Calculated properties

TaBiBa₂O₆ (No. 148) by HSE06@PBE -> computed energy band gap 3.8 eV; vs lab value: TaBiBa2O6 (R-3): band gap = 3.2 eV (film, 40 nm, optical absorption)
KSbSe2 (P2/c) by DFT-PBE -> computed energy band gap 1.2 eV
GaInO₃ (No. 8) by HSE06@PBE -> computed energy band gap 2.5 eV; vs lab value: GaInO3 (β-Ga2O3 type, C2/m): band gap = 3.3 eV (approximate)
SrO (P4/nmm) by DFT-HSE06 -> computed energy band gap 4.7 eV; vs lab value: SrO (Fm-3m): band gap = 6.0 eV
w-BN (P63mc) by PBE0@PBE -> computed energy band gap 7.2 eV; vs lab value: BN (phase not stated): band gap = 6.0 eV (indirect)
Al₅Ni₄Co (No. 123) by DFT-PBEsol -> computed energy band gap 0.0 eV
ordered Sn₀.₅Ge₀.₅ (No. 216), +0.75% shear strain between [110] and [001] by DFT-PBE -> computed energy band gap 0.0 eV
Sn₃N₄ (No. 159) by DFT-r2SCAN -> computed energy band gap 0.7 eV; vs lab value: Sn3N4 (Fd-3m): band gap = 1.6 eV (powder, soft X-ray absorption and emission spectroscopy)
Sn₄Cu₃Au (No. 187), +3.6% shear strain between [1-100] and [0001] by DFT-PBEsol -> computed energy band gap 0.0 eV
ordered Ge₀.₃₇₅Si₀.₆₂₅ (No. 156) by PBE0 -> computed energy band gap 1.9 eV
SnNa₂MgSe₄ (No. 12) by DFT-PBE -> computed energy band gap 0.3 eV
GaPt₆Sb (No. 123) by DFT-r2SCAN -> computed energy band gap 0.0 eV
Ag₂NaPS₄ (No. 121), -3.6% uniaxial strain along [001], other dimensions held by HSE06@PBE -> computed energy band gap 2.9 eV
HgCdSTe (No. 156), +1.6% biaxial strain in the (0001) plane, other dimensions held by revPBE -> computed energy band gap 0.0 eV
Ga₅In₃N₄As₄ (No. 156), +1.5% uniaxial strain along [1-100], other dimensions held by DFT (LDA) -> computed energy band gap 0.0 eV
ε-FeSi, -1% biaxial strain in the (111) plane by GW (G0W0@PBE) (remark: doubtful: the gap is so narrow that the bands may be crossed or inverted) -> computed energy band gap 0.1 eV; vs lab value: unstrained FeSi (B20 (ε), P213): band gap = 0.05 eV
cubic SrF₂, at 8 GPa by PBE+D4 -> computed energy band gap 7.3 eV
Sc₂Te₃, sheet by DFT-HSE06 -> computed energy band gap 1.3 eV
BiSbTe₃ (No. 160), -0.75% biaxial strain in the (0001) plane by DFT (LDA) (remark: doubtful: the gap is so narrow that the bands may be crossed or inverted) -> computed energy band gap 0.1 eV
BiInAu₄ (No. 146), -3% uniaxial strain along [0001] by DFT-PBEsol -> computed energy band gap 0.0 eV
Ni₂BaPAs (No. 99), no spin by WC -> computed energy band gap 0.0 eV
In₆PSb₅ (No. 115) by HSEsol -> computed energy band gap 0.0 eV
ZnSe (No. 186), on the lattice of ZnS by HSE06@PBE -> computed energy band gap 2.9 eV; vs lab value: unstrained ZnSe (phase not stated): band gap = 2.8 eV (77 K)
K5NBr2 (P4/mmm), at 2 GPa by DFT (LDA) -> computed energy band gap 0.0 eV